Simulation summary

PET-MAD-S 1.6 (machine-learned potential) gives rutile HfO2 (space group P42/mnm) a V/N of 12.5 Å³/atom. When HfO2 (P21/c) is measured, the volume is 11.53 Å³/atom (diffraction).

PET-OMat-S (machine-learned potential) gives NbMo5IrPt (space group Pmm2) a V/N of 15.9 Å³/atom.